DFT results

Q: What does DFT-PBEsol give for lead metaantimonate [P-31m] (+1% biaxial strain in the (0001) plane)?
A: The average volume per atom is 14.8 Å3/atom.
In experiments on unstrained PbSb2O6 (P-31m), the volume is 14.54 Å³/atom (diffraction).

Task: estimate the PET-OMAD-S (machine-learned potential) result for Sr3Ga3Si2GeH3 [R3].
Answer: average volume per atom 18.2 Å3/atom

Task: estimate the GFN1-xTB (tight binding) result for wurtzite BP [P63mc] (+3% uniaxial strain along [0001]).
Answer: computed lowest direct band-gap energy E_dir 2.021 eV
In experiments on BP (F-43m), the smallest direct gap is 4.25 eV (film, photo- and electroreflectance).

Q: What does MACE-MPA-0 (machine-learned potential) give for ScYN2 [P4/nmm]?
A: The lowest ω_opt(Γ) (< 0 if imaginary) is 104.4 cm⁻¹.